Computed values

tetragonal CoNiCu$_4$ [No. 123] by DFT-r2SCAN -> density of states within about 0.4 eV of the Fermi level 0.683 states/eV per atom, spin polarisation near the Fermi level -21.33 %, highest zone-centre vibration of the computed cell 275.2 cm⁻¹, largest spin moment on one atom 1.929 μB
tetragonal Be$_2$Mg$_2$OTe$_3$ [No. 115] by DFT-PBEsol -> mean electron effective mass 0.31 electron masses
trigonal InB$_3$P$_2$As$_2$ [No. 156] by DFT (LDA) -> density of states within about 0.2 eV of the Fermi level 0.165 states/eV per atom
tetragonal YZrIn [No. 107] by MACE-MPA-0 (machine-learned potential) -> elastic constant C44 56.10 GPa, Poisson's ratio (Hill average) 0.313, longitudinal speed of sound in a polycrystal 4.064 km/s, transverse speed of sound in a polycrystal 2.120 km/s, elastic Debye temperature 240.1 K
monoclinic Cu$_2$HgSiS$_4$ [No. 7] by DFT-PBEsol -> volume 18.8 Å³ per atom
orthorhombic Cu$_2$HgGeSe$_2$Te$_2$ [No. 42] by r2SCAN+SOC -> computed band gap 0.00 eV
hexagonal GaSH [No. 187] by HISS -> computed band gap 0.00 eV
triclinic Hg$_4$As$_5$P$_3$ [No. 1] by DFT-HSE06 -> computed band gap 1.25 eV
rhombohedral Ra$_2$LaBiO$_6$ [No. 148] by DFT-PBEsol (remark: doubtful: the cell is unstable against strain in DFT) -> elastic constant C11 118.7 GPa, elastic constant C12 151.8 GPa, elastic constant C13 81.01 GPa, elastic constant C33 161.3 GPa, elastic constant C44 0.26 GPa
1T-NbSe2 [P-3m1], +1.5% uniaxial strain along [1-100] by optPBE-vdW -> volume 23.2 Å³ per atom [experimental value: unstrained NbSe2 (P-6m2): volume 22.24 Å³/atom (diffraction)]
NbTaSi2C4 [P3m1] by DFT (LDA) -> density of states within about 0.2 eV of the Fermi level 0.395 states/eV per atom
monoclinic Pd$_6$Ag$_3$AuSn$_2$ [No. 8] by DFT-r2SCAN -> volume 16.5 Å³ per atom
tetragonal HfRuNiSi$_2$ [No. 119] by GAM -> elastic constant C33 384.8 GPa, elastic constant C44 136.9 GPa, Poisson's ratio (Hill average) 0.282, longitudinal speed of sound in a polycrystal 6.283 km/s, transverse speed of sound in a polycrystal 3.464 km/s, elastic Debye temperature 479.4 K
trigonal Ba$_2$CdH$_6$ [No. 164] by SevenNet-0 (machine-learned potential) -> formation energy -0.35 eV per atom
ThCr2Si2-type BaRh$_2$As$_2$ [No. 139] by DFT-HSE06 (remark: without LO-TO splitting) -> highest zone-center phonon frequency 257 cm⁻¹
InPO4 [I-4] by DFT-PBEsol -> computed band gap 3.48 eV [experimental value: InPO4 (orthorhombic, Cmcm): band gap 4.5 eV]
cubic YGaF$_6$ [No. 225] by DFT-r2SCAN -> computed band gap 7.54 eV
trigonal InGa$_2$Al$_3$As$_6$ [No. 156] by GAM (remark: doubtful: it includes the strain energy of another functional's geometry) -> formation energy 0.01 eV per atom
tetragonal CaCuO$_2$ [No. 123], (100)-plane biaxial strain: +2% by PET-OMAD-S (machine-learned potential) -> energy relative to the unstrained cell 5.948 meV/atom, mean in-plane stress, positive in tension 3.994 GPa
tetragonal RuRh$_3$Pt$_4$ [No. 123] by DFT-PBEsol (remark: without LO-TO splitting) -> highest zone-center phonon frequency 212 cm⁻¹
hexagonal Ti$_3$N [No. 182] by DFT-PBEsol -> elastic constant C33 317.9 GPa, elastic constant C44 75.95 GPa, Poisson's ratio (Hill average) 0.305, longitudinal speed of sound in a polycrystal 7.465 km/s, transverse speed of sound in a polycrystal 3.956 km/s, elastic Debye temperature 553.4 K
tetragonal Ti$_2$Ru$_3$AgAl$_2$ [No. 123] by DFT-r2SCAN -> resistivity from phonons at 300 K (in the basal plane) 12.17 μΩ cm, resistivity from phonons at 300 K (along c) 52.48 μΩ cm, electron-phonon coupling constant λ 0.139, electrons' mean free path at 300 K 25.76 nm
monoclinic indium monoselenide [No. 12], (100)-plane biaxial strain: +1.5% by r2SCAN+D3(BJ) (remark: doubtful: it relaxed to a cell whose proportions differ from the given one's by over 8%) -> computed band gap 1.26 eV [experimental value: unstrained InSe (phase not stated): band gap 1.2 eV]
TlAgSe [P4/nmm] by DFT-r2SCAN -> lowest optical phonon at the zone centre (negative if imaginary) 30.76 cm⁻¹
tellurobismuthite (bismuth telluride), at 3 gigapascals by PET-OMAD-S+D3(BJ) (machine-learned potential) -> volume 29.8 Å³ per atom [experimental value: Bi2Te3 (R-3m) at ambient pressure: volume 33.87 Å³/atom (diffraction)]
triclinic Mo$_8$CrW [No. 2] by DFT-r2SCAN -> mean distance from W to its 8 nearest neighbours 2.707 Å
tetragonal EuPdGe$_3$ [No. 107] by DFT-r2SCAN -> net magnetic moment 1.36 μB per atom
orthorhombic PtPd$_2$Al [No. 69] by DFT-HSE06 -> density of states within about 0.4 eV of the Fermi level 0.396 states/eV per atom
hexagonal Y$_2$Cu$_2$GeSn [No. 187] by SevenNet-l3i5 (machine-learned potential) -> volume 20.6 Å³ per atom
Ca2V2O7 [C2/m] by PET-OMAD-S (machine-learned potential) -> elastic Debye temperature 421.3 K
hexagonal MnPd$_5$ [No. 189] by SevenNet-0 (machine-learned potential) (remark: not the ground state) -> elastic constant C44 26.74 GPa, Poisson's ratio (Hill average) 0.391, longitudinal speed of sound in a polycrystal 4.215 km/s, transverse speed of sound in a polycrystal 1.783 km/s, elastic Debye temperature 241.6 K
CaHfSi2O7 [C2] by DFT-PBEsol -> mean electron effective mass 0.55 electron masses